Calculated properties

* NaCl-type ScS, +3.6% uniaxial strain along [110], other dimensions held: HSE06 (remark: without LO-TO splitting) highest optical phonon frequency at Γ 330 1/cm
* Ca3Cd2 (P-3m1, no. 164): PET-MAD-S 1.6 (machine-learned potential) (remark: without LO-TO splitting) highest optical phonon frequency at Γ 175 1/cm
* In5NP3As (Imm2, no. 44): PBEsol (remark: without LO-TO splitting) highest optical phonon frequency at Γ 389 1/cm
* MgZn3O4 (P-43m): HISS (remark: without LO-TO splitting) highest optical phonon frequency at Γ 580 1/cm
* delta-Pd2Al3 (P-3m1, no. 164), -1% biaxial strain in the (11-20) plane: EAM (force field) (remark: without LO-TO splitting) highest optical phonon frequency at Γ 277 1/cm
* ordered Ga0.8Al0.2P0.2As0.8 (R3m, no. 160), -0.75% biaxial strain in the (0001) plane: PET-OMat-S+D3(BJ) (machine-learned potential) (remark: without LO-TO splitting) highest optical phonon frequency at Γ 439 1/cm
* MgLa3O (Pm-3m): MACE-MPA-0 (machine-learned potential) (remark: without LO-TO splitting) highest optical phonon frequency at Γ 215 1/cm
* Ca3BeN2O (P4/mmm): PBEsol (remark: without LO-TO splitting) highest optical phonon frequency at Γ 1227 1/cm
* BeAgAuGeS4 (I-4, no. 82): HSE06 (remark: without LO-TO splitting) highest optical phonon frequency at Γ 555 1/cm
* CaF2 (Fm-3m), -2.25% uniaxial strain along [111]: PBEsol (remark: without LO-TO splitting) highest optical phonon frequency at Γ 328 1/cm [lab value: unstrained CaF2 (fluorite, Fm-3m): highest zone-centre phonon 320 cm⁻¹ (Raman spectroscopy)]
* ordered ZnS0.75Se0.25 (I4/mmm, no. 139): HSE06 (remark: without LO-TO splitting) highest optical phonon frequency at Γ 263 1/cm
* CaPt3Cu2 (P6/mmm, no. 191): PET-OMat-S (machine-learned potential) (remark: without LO-TO splitting) highest optical phonon frequency at Γ 261 1/cm
* RbCdCl3 (P6_3/mmc, no. 194): PBEsol (remark: without LO-TO splitting) highest optical phonon frequency at Γ 257 1/cm
* CaPdF5 (C2/c, no. 15): SevenNet-0 (machine-learned potential) (remark: without LO-TO splitting) highest optical phonon frequency at Γ 558 1/cm
* Cu2Ga3 (P-3m1, no. 164), on the lattice of Cu2Al3: PBEsol (remark: without LO-TO splitting) highest optical phonon frequency at Γ 235 1/cm
* MnCo (Pm-3m, no. 221), +1.2% biaxial strain in the (110) plane: r²SCAN (remark: without LO-TO splitting) highest optical phonon frequency at Γ 280 1/cm
* Cd2HfSnO6 (R3), +3% biaxial strain in the (0001) plane: PBEsol (remark: without LO-TO splitting) highest optical phonon frequency at Γ 692 1/cm
* Pt3Cu2Ge (Cmmm, no. 65): HSE06 (remark: without LO-TO splitting) highest optical phonon frequency at Γ 211 1/cm
* Rb2AuF (R-3m): SevenNet-l3i5 (machine-learned potential) (remark: without LO-TO splitting) highest optical phonon frequency at Γ 111 1/cm
* Ag2HgSiS2Te2 (Fmm2): PBEsol (remark: without LO-TO splitting) highest optical phonon frequency at Γ 477 1/cm
* ordered CdSe0.2Te0.8 (Imm2, no. 44): PET-OMat-S (machine-learned potential) (remark: without LO-TO splitting) highest optical phonon frequency at Γ 167 1/cm
* YPd (Cmcm): WC (remark: without LO-TO splitting) highest optical phonon frequency at Γ 175 1/cm
* ScNbO4 (F-43m, no. 216): PBEsol (remark: without LO-TO splitting) highest optical phonon frequency at Γ 972 1/cm
* HfZrRuZn (I4/mmm, no. 139), on the lattice of HfNbRuZn: HSE06 (remark: without LO-TO splitting) highest optical phonon frequency at Γ 259 1/cm